Simulation summary

formula	space group	case	functional	remark	result	experiment
Hf1 Mo2 N3	P-6m2, no. 187	-	MACE-MPA-0 (machine-learned potential)	-	elastic tensor component C44 148.6 GPa; Poisson's ratio (Voigt–Reuss–Hill average) 0.298; longitudinal wave velocity of the polycrystalline aggregate 7.047 km s⁻¹; aggregate shear-wave velocity V_S 3.781 km s⁻¹; Debye temperature derived from elastic moduli 570.0 K	-
As1 Rb1 Se2 Sr3	P4/mmm, no. 123	(001) in-plane biaxial strain of -2%	PET-OMat-S (machine-learned potential)	-	E_strain 6.083 meV/atom; average in-plane stress (tensile positive) -1.395 GPa	-
Si2 Ta3 Zr1	Pmc21, no. 26	(001) in-plane biaxial strain of -1.5%	DFT-PBE	-	volume 17 Å^3/atom	-
Pt3ZnO6	Cmmm	+1% uniaxial strain along [100]	DFT-PBEsol	-	volume 11 Å^3/atom	-
ordered Ga0.2Al0.8P	R3m, no. 160	(0001) in-plane biaxial strain of +2%	DFT-PBEsol	-	volume 21 Å^3/atom	-
As3 Cr2 Hg4 I3	Pm, no. 6	-	PET-OMat-S (machine-learned potential)	-	volume 33 Å^3/atom	-
Hf2 N1	P42/mnm, no. 136	(001) in-plane biaxial strain of -1%	DFT-PBEsol	-	D(E) averaged from about 0.2 eV below to about 0.2 eV above E_F 0.416 states/eV per atom; E_strain 4.336 meV/atom; average in-plane stress (tensile positive) -4.642 GPa	-
Pb2CaMoO6	Fm-3m	-	DFT-PBEsol	-	volume 14 Å^3/atom	-
SrMnO3	Pm-3m	at 4.5 GPa	rSCAN	-	volume 11 Å^3/atom	SrMnO3 (P63/mmc) at ambient pressure: volume 11.64 Å³/atom (diffraction)
HfS2	-	sheet, +1.5% biaxial strain in its plane	DFT-PBEsol	-	EA 5.1 eV	-
ordered In0.5Al0.5Sb	P3m1, no. 156	-	DFT-PBE	-	enthalpy of formation -0.1 eV atom⁻¹	-
ferroelectric NaNO2	-	uniaxial strain ∥ [010]: +1%	PBEsol+D3	-	E_strain 0.226 meV/atom; applied uniaxial stress (σ > 0 for tension) 0.500 GPa	-
Ge1 Nb1 Si1 Ti1	Pmm2, no. 25	(001) in-plane biaxial strain of -2%	DFT-r2SCAN	-	cell length a 3.513 Å; lattice parameter b 7.429 Å; unit-cell parameter c 4.735 Å; calculated density 6.489 g cm⁻³; mean nearest-neighbour distance 2.558 Å; shortest bond length from Nb to its first coordination sphere 2.541 Å	-
Mg1 O6 Sn2 Zn1	R3, no. 146	-	MACE-MPA-0 (machine-learned potential)	without LO-TO splitting	top zone-centre optical mode 666 cm⁻¹	-
Mo1 Ru1	P-6m2, no. 187	(0001) in-plane biaxial strain of -3.6%	DFT-r2SCAN	-	minimum optical phonon frequency ω_min at the Γ point (imaginary modes negative) 140.8 cm⁻¹	-
Mo3 N4 Ti1	R-3m, no. 166	in the unit cell of Zr3TiN4	DFT (LDA)	-	calculated E_g 0.0 eV	-
Al4SbAs3	P-43m	-	MACE-MPA-0 (machine-learned potential)	-	volume 25 Å^3/atom	-
Re3 V1	Cmmm, no. 65	-	PET-OMat-S (machine-learned potential)	-	volume 15 Å^3/atom	-
Hg2ZnTe3	C2	-	PBE+D3(BJ)	-	mean first-shell distance at the Te site 2.717 Å	-
O8 Si1 Zr3	Pmmm, no. 47	in the unit cell of Zr3TiO8	DFT-PBEsol	-	m_e* 0.97 m_0	-
Ag3In3SnSb	Pmm2	-	DFT-r2SCAN	-	D(E) averaged from about 0.2 eV below to about 0.2 eV above E_F 0.354 states/eV per atom	-
Hf3 O16 Si2 Zr3	C2, no. 5	-	DFT-PBEsol	-	hole effective mass m_h* harmonically averaged over directions 2.286 m_0	-
Pb1 S1 Sn1 Te1	Amm2, no. 38	-	MS2	-	calculated E_g (direct) 0.602 eV	-
Mn1 Se6 Sr2 Ti1	Fm-3m, no. 225	-	revPBE	doubtful: it includes the strain energy of another functional's geometry	enthalpy of formation -0.9 eV atom⁻¹	-